Ti₂Ta₅Mo [I4/mmm] by DFT (PBEsol) → C33 257.8 GPa, C44 55.84 GPa, ν_VRH 0.367, isotropic aggregate V_P 4.427 km s⁻¹, transverse acoustic velocity v_T in polycrystalline form 2.026 km s⁻¹, Debye temperature from elastic constants 264.7 K
CsMgBeCl₅ [P1] by hybrid DFT (HSE06) (remark: doubtful) → hole eff. mass (directional harmonic avg.) 3.356 mₑ
Cd₂Hg₂SSeTe₂ [Cmm2] by DFT (LDA) → bulk modulus 52 GPa
ZnHgSe2 [Cmmm] by DFT (LDA) → heat of formation -0.4 eV atom⁻¹
Rb₂CaThO₄ [P2/m], (010) biaxial strain, ε = +2.4% by MS1 → E_strain 8.404 meV/atom, direction-averaged in-plane stress σ_ip (positive for tension) 3.012 GPa
Be₂GeSiAs₄ [I4̄] by BLYP → CBM effective mass 0.32 mₑ
Sr2Zn3Al [P-6m2] by MACE-MPA-0 (machine-learned potential) (remark: without LO-TO splitting) → highest-frequency Γ mode without LO–TO splitting 213 cm^-1
SbAlO₂S [P4mm] by MACE-MPA-0 (machine-learned potential) → softest optical mode frequency at q = 0 (negative if unstable) -65.84 cm^-1
NaN3 [I4/mcm] by DFT (LDA) → average high-frequency dielectric constant 2.875, isotropically averaged refractive index n(λ → ∞) 1.696, Δn (n_e − n_o) -0.317 [experiment: NaN3 (R-3m): electronic permittivity = 2.2, refractive index = 1.52 (along c), size of the birefringence = 0.36 (at 589 nm)]
RbCaCO3F [P-6m2] by hybrid DFT (HSE06) → calculated energy band gap 6.1 eV
Mg4HgSe2Te3 [Imm2] by HSEsol → average volume per atom 30 A^3/atom
Hf₃TiC₂N₂ [P4mm] by hybrid DFT (HSE06) → average volume per atom 12 A^3/atom
CuAu-ordered AgInSe₂ [P4̄m2] by hybrid DFT (HSE06) → calculated energy band gap 0.7 eV [experiment: AgInSe2 (chalcopyrite, I-42d): band gap = 1.22 eV (300 K, optical absorption)]
PtPb₃SeTe₃ [R3m] by DFT (PBEsol) → calculated energy band gap 0.0 eV
Y₂HfN₃ [C2/m] by HSEsol → calculated energy band gap 0.0 eV
InGeSb2 [R-3m], on the lattice of InSnSb2 by AM05 (remark: without LO-TO splitting) → highest-frequency Γ mode without LO–TO splitting 115 cm^-1
W₄Pt [R3̄m] by DFT (r2SCAN) → average volume per atom 16 A^3/atom
VSb₂ [I4/mcm] by PBEsol+DMFT → largest paramagnetic-state d-shell local moment at long times 0.502 μ_B, max. d-shell μ_inst 1.952 μ_B, quasiparticle mass enhancement 1.412
NiAgCu₂ [I4̄m2] by hybrid DFT (HSE06) (remark: without LO-TO splitting) → highest-frequency Γ mode without LO–TO splitting 228 cm^-1
VGa [Cmcm], with the lattice vectors of TaGa by hybrid DFT (HSE06) (remark: without LO-TO splitting) → highest-frequency Γ mode without LO–TO splitting 266 cm^-1
MgGa₂Se₄ [P4̄2m] by SOGGA → G_H 18.97 GPa, Young's modulus E in the Hill approximation 49.31 GPa, C11 62.94 GPa, C12 46.96 GPa, C13 27.55 GPa
NaMgBN₂ [I4̄m2], uniaxial ε_[001] = -2.25%, ε_⊥ = 0 by SevenNet-l3i5 (machine-learned potential) → E_strain 2.388 meV/atom, uniaxial normal stress (compression negative) -2.241 GPa
Sr₂SbCl [R3̄m] by PET-OMat-S (machine-learned potential) → softest optical mode frequency at q = 0 (negative if unstable) 38.44 cm^-1
A15 V₃Si [Pm3̄n], under uniaxial strain of -3% in the [110] direction by hybrid DFT (HSE06) → calculated energy band gap 0.0 eV [experiment: unstrained V3Si (Pm-3n): band gap = 0 eV (a metal, no gap)]
HfZr₃Ge₄Sb₄ [I4mm] by DFT (PBEsol) → heat of formation -0.7 eV atom⁻¹
HgI [I4/mmm] by rev-vdW-DF2 (remark: without LO-TO splitting) → highest-frequency Γ mode without LO–TO splitting 172 cm^-1 [experiment: highest zone-centre phonon = 194 cm⁻¹ (Raman and infrared spectroscopy)]
AlLaZnIn2 [I-4m2], on the lattice of MgLaZnIn2 by OFR2 → mean density of states in a window of roughly ±0.2 eV centred on E_F 0.469 states/eV per atom
Y₂IrCuC [P4/mmm] by DFT (PBEsol) (remark: without LO-TO splitting) → highest-frequency Γ mode without LO–TO splitting 881 cm^-1
Ti2TaBi [P4/mmm] by HSE12s → bulk modulus 142 GPa
BeZnSTe [R3m], under uniaxial strain of +0.8% in the [0001] direction by mBEEF → average volume per atom 21 A^3/atom
EuGe2-type BaSi₂, under an applied pressure of 6 GPa by DFT (LDA) → average volume per atom 22 A^3/atom [experiment: BaSi2 (P-3m1) at ambient pressure: volume = 25.20 Å³/atom (diffraction)]
Cu2AgB [R3m] by DFT (PBEsol) → heat of formation 0.4 eV atom⁻¹